Calculated properties

GGA-PBEsol run on Pt7Cu (Fm-3m), Co_Pt (next to 12 Pt), 1 out of 28 finished: density of states within about 0.4 eV of the Fermi level = 1.133 states/eV per atom, spin polarisation near the Fermi level = -5.15 %, largest spin moment on one atom = 1.995 μB
GGA-PBEsol run on Sr2P (Fd-3m), (001) surface plane, 6.2-Å-thick slab finished: density of states within about 0.2 eV of the Fermi level = 0.823 states/eV per atom
r2SCAN meta-GGA run on TaMo3CN3 (P3m1), Cl_C, 1 out of 4 finished: substitution energy = 3.58 eV
optB86b-vdW run on BaMgInGa3 (P3m1) (remark: doubtful: it includes the strain energy of another functional's geometry) finished: energy of mixing from BaMgGa4 and BaMgIn4 in the P6/mmm structure = 23.00 meV/atom
r2SCAN meta-GGA run on HfZr3Ti2N4 (Cm) finished: mean distance from Zr to its 4 nearest neighbours = 2.290 Å, mean distance from Hf to its 4 nearest neighbours = 2.264 Å
HSE06 hybrid DFT run on SrSnSe2 (Cm) finished: volume = 29.9 Å³ per atom
GGA-PBEsol run on IrBiO4 (P-1), neutral Ir-on-Bi antisite, 36-atom cell, from the pure elements finished: formation energy = 3.13 eV
GGA-PBEsol run on Ti2AgAl3 (R-3m), Hg_Al, 1 out of 12 finished: substitution energy = 0.90 eV
r2SCAN meta-GGA run on Rb2WBr6 (Fm-3m) finished: density of states within about 0.2 eV of the Fermi level = 1.227 states/eV per atom
GGA-PBEsol run on Ba2IrO6 (P63mc), Rh substituting for Ir, 1 in 4 finished: density of states within about 0.4 eV of the Fermi level = 0.611 states/eV per atom, spin polarisation near the Fermi level = 1.75 %, net spin moment of the cell = 0.668 μB, largest spin moment on one atom = 0.255 μB
HSE06 hybrid DFT run on Rh6NiAl5 (Cmmm) finished: magnetic moment = 0.16 μB per atom
r2SCAN meta-GGA run on SrPdAgSi2 (I-4m2), (100) surface plane, 6.5-Å-thick slab finished: density of states within about 0.2 eV of the Fermi level = 0.574 states/eV per atom
GGA-PBEsol run on YbPd3 (Pm-3m) finished: volume = 16.5 Å³ per atom; vs expt.: volume 16.56 Å³/atom (diffraction)
HSE06 hybrid DFT run on Ba2IrO4 (I4/mmm), In_Ir, 1 out of 5 finished: substitution energy = -2.62 eV
DFT-LDA run on PtCu2Al (C2/m), (010) surface plane, 8.3-Å-thick slab finished: work function = 4.39 eV
r2SCAN meta-GGA run on Ta4B3Sn (P63/mmc), neutral V_Ta (6-fold site), 48-atom supercell finished: mean outward shift of the defect site's first shell of neighbours = -0.042 Å, largest shift of a host atom = 0.111 Å